Simulation summary

Crystal, Symmetry, Case, lab value, Method, Theoretical bandgap [eV]
Ba2N, R-3m, "(10-11) slab, 16.8 Å film", "bulk Ba2N (R-3m): band gap 0 eV (metallic, no gap)", PW91, 0.0
TiMoGe2, P-6m2, "(010) slab, 4.5 Å film", -, PBE, 0.0
Sc4YN5, C2/m, "(100) slab, 18.8 Å film", -, HSE06, 1.2
CdIn2Se4, I-42m, "(101) slab, 10.6 Å film", bulk CdIn2Se4 (phase not stated): band gap 1.55 eV (298 K), HSE06@PBE, 1.8